{"formula": "FePO₄-II", "xc": "r²SCAN+U", "antiferromagnetic-to-paramagnetic transition temperature [K]": 57, "TMF [K]": 74, "Weiss temperature [K]": -105, "energy span of the magnon dispersion [meV]": 9.5, "maximum magnon propagation speed [km/s]": 5.2, "slowest magnon speed [km/s]": 1.8, "experimental value": "Néel temperature = 56.5 K (by SQUID magnetometry, on a powder); FePO4 (trigonal, P3121): Curie-Weiss temperature = -60 K"}
{"formula": "ScCoH3", "sg": "Cmcm", "xc": "DFT-r2SCAN", "antiferromagnetic-to-paramagnetic transition temperature [K]": 287, "TMF [K]": 616, "Weiss temperature [K]": -639, "energy span of the magnon dispersion [meV]": 482, "maximum magnon propagation speed [km/s]": 230}
{"formula": "ZrGeMoO6", "sg": "P42nm", "xc": "r²SCAN+U", "antiferromagnetic-to-paramagnetic transition temperature [K]": 35, "TMF [K]": 48, "Weiss temperature [K]": -49, "energy span of the magnon dispersion [meV]": 13, "maximum magnon propagation speed [km/s]": 5.5}
{"formula": "tetragonal GaVMoO₆", "sg": "#102", "xc": "r²SCAN+U", "antiferromagnetic-to-paramagnetic transition temperature [K]": 25, "TMF [K]": 51, "Weiss temperature [K]": 44, "energy span of the magnon dispersion [meV]": 55, "maximum magnon propagation speed [km/s]": 2.2, "slowest magnon speed [km/s]": 0.79}
{"formula": "double perovskite Sr₂NiTeO₆", "sg": "#12", "xc": "r²SCAN+U", "antiferromagnetic-to-paramagnetic transition temperature [K]": 23, "TMF [K]": 45, "Weiss temperature [K]": -103, "energy span of the magnon dispersion [meV]": 20, "maximum magnon propagation speed [km/s]": 12, "slowest magnon speed [km/s]": 3.0, "experimental value": "Néel temperature = 35 K (monoclinic double perovskite, powder); Sr2NiTeO6 (phase not stated): Curie-Weiss temperature = -210 K (nanostructure, nanocrystalline sample, magnetic susceptibility)"}
{"formula": "KNiIrF6", "sg": "Imma", "xc": "r²SCAN+U", "antiferromagnetic-to-paramagnetic transition temperature [K]": 15, "TMF [K]": 32, "Weiss temperature [K]": -24, "energy span of the magnon dispersion [meV]": 9.4, "maximum magnon propagation speed [km/s]": 4.3, "slowest magnon speed [km/s]": 1.5}
{"formula": "tetragonal ZnFe₂F₆", "sg": "#136", "xc": "r²SCAN+U", "antiferromagnetic-to-paramagnetic transition temperature [K]": 15, "TMF [K]": 31, "Weiss temperature [K]": -33, "energy span of the magnon dispersion [meV]": 4.0, "maximum magnon propagation speed [km/s]": 1.4, "slowest magnon speed [km/s]": 0.30}
{"formula": "monoclinic C₆H₆MnN₄S₂", "sg": "#14", "xc": "r²SCAN+rVV10", "antiferromagnetic-to-paramagnetic transition temperature [K]": 19, "TMF [K]": 72, "Weiss temperature [K]": -72, "energy span of the magnon dispersion [meV]": 7.2, "maximum magnon propagation speed [km/s]": 3.7}
{"formula": "tetragonal ScZr₂In", "sg": "#139", "xc": "DFT-r2SCAN", "antiferromagnetic-to-paramagnetic transition temperature [K]": 159, "TMF [K]": 186, "Weiss temperature [K]": -0.75, "energy span of the magnon dispersion [meV]": 141, "maximum magnon propagation speed [km/s]": 45}
{"formula": "tetragonal RbFeF₄", "sg": "#123", "xc": "r²SCAN+U", "antiferromagnetic-to-paramagnetic transition temperature [K]": 227, "TMF [K]": 444, "Weiss temperature [K]": -465, "energy span of the magnon dispersion [meV]": 46, "maximum magnon propagation speed [km/s]": 19, "slowest magnon speed [km/s]": 4.2, "experimental value": "RbFeF4 (phase not stated): Néel temperature = 133.4 K"}
{"formula": "monoclinic Ca₂Mn₂P₂N", "sg": "#12", "xc": "DFT-r2SCAN", "antiferromagnetic-to-paramagnetic transition temperature [K]": 780, "TMF [K]": 1540, "Weiss temperature [K]": -1280, "energy span of the magnon dispersion [meV]": 246, "maximum magnon propagation speed [km/s]": 83, "slowest magnon speed [km/s]": 31}
{"formula": "orthorhombic KGd₂AgS₄", "sg": "#63", "xc": "DFT-r2SCAN", "antiferromagnetic-to-paramagnetic transition temperature [K]": 6.1, "TMF [K]": 11, "Weiss temperature [K]": -16, "energy span of the magnon dispersion [meV]": 0.97, "maximum magnon propagation speed [km/s]": 0.48, "slowest magnon speed [km/s]": 0.13}